DFT results

C16 Zr2Ni (I4/mcm)
functional: r²SCAN
rigidity modulus: 18 GPa
elastic modulus (E): 52 GPa
measured: Zr2Ni (I4/mcm): Young's modulus 76.82 GPa (polycrystal, film, nanoindentation)